Computed values

When ScAlSiO5 (Pnnm) is calculated with r2SCAN, the average volume per atom is 12.0 Å³ per atom.
We ran r2SCAN+rVV10 on BeAl2Ge2As4 (R-3m) and found that its average volume per atom is 20.9 Å³ per atom.
Experiment gives Fe4N (P-43m) a volume of 10.89 Å³/atom (diffraction). We ran r2SCAN on Fe4N (P-4m2) and found that its average volume per atom is 11.1 Å³ per atom.
Measurements on Mn2P (P-62m) find a volume of 12.26 Å³/atom (diffraction). We ran r2SCAN on hexagonal Mn2P and found that its average volume per atom is 12.4 Å³ per atom.
When Co2CuGe3 (P21) is calculated with r2SCAN, the average volume per atom is 13.0 Å³ per atom.
When TeSO (No. 61) is calculated with r2SCAN+rVV10, the average volume per atom is 20.4 Å³ per atom.
When chalcopyrite MgSiAs2 (No. 122) is calculated with r2SCAN+rVV10, the average volume per atom is 23.2 Å³ per atom.
We ran r2SCAN on NiFeSi (No. 62) (no spin) and found that its average volume per atom is 10.5 Å³ per atom.
We ran r2SCAN+rVV10 on CrP2N5 (P-1) and found that its average volume per atom is 12.9 Å³ per atom.
We ran r2SCAN on MnCoGe (P4/nmm) and found that its average volume per atom is 13.7 Å³ per atom.
We ran r2SCAN on Ag2AlBO4 (Pca21) and found that its average volume per atom is 10.9 Å³ per atom.
When Mn4Co2MgLiS8 (No. 111) is calculated with r2SCAN, the average volume per atom is 20.3 Å³ per atom.
We ran r2SCAN on RuBa2O6 (No. 164) and found that its average volume per atom is 14.1 Å³ per atom.
When ordered Mg0.5Hg0.25Cd0.25Te (No. 160) is calculated with r2SCAN+rVV10, the average volume per atom is 34.0 Å³ per atom.
Experimentally, GaTlSe2 (Cc) has a volume of 27.91 Å³/atom (diffraction). When GaTlSe2 (No. 9) is calculated with r2SCAN+rVV10, the average volume per atom is 27.7 Å³ per atom.
We ran r2SCAN+rVV10 on Y2VTe5 (C2/m) and found that its average volume per atom is 31.6 Å³ per atom.
When SnFeMnSe3 (No. 63) is calculated with r2SCAN+rVV10, the average volume per atom is 21.6 Å³ per atom.
When LaKGe (No. 62) is calculated with r2SCAN, the average volume per atom is 34.0 Å³ per atom.
Experiment gives ZnAs2 (P21/c) a volume of 23.29 Å³/atom (diffraction). When ZnAs2 (No. 14) (no spin) is calculated with r2SCAN+rVV10, the average volume per atom is 22.9 Å³ per atom.
We ran r2SCAN+U on YCoB2O6 (No. 163) and found that its average volume per atom is 9.8 Å³ per atom.
We ran HSE06 on V3ZnLi6O3H6F23 (No. 143) and found that its average volume per atom is 13.9 Å³ per atom.
We ran r2SCAN+rVV10 on Tl2Te3O7 (P-1) and found that its average volume per atom is 17.6 Å³ per atom.
We ran r2SCAN on Bi2Au3Cs3 (No. 166) and found that its average volume per atom is 38.7 Å³ per atom.
When Nb2MgN4 (No. 227) is calculated with r2SCAN, the average volume per atom is 12.2 Å³ per atom.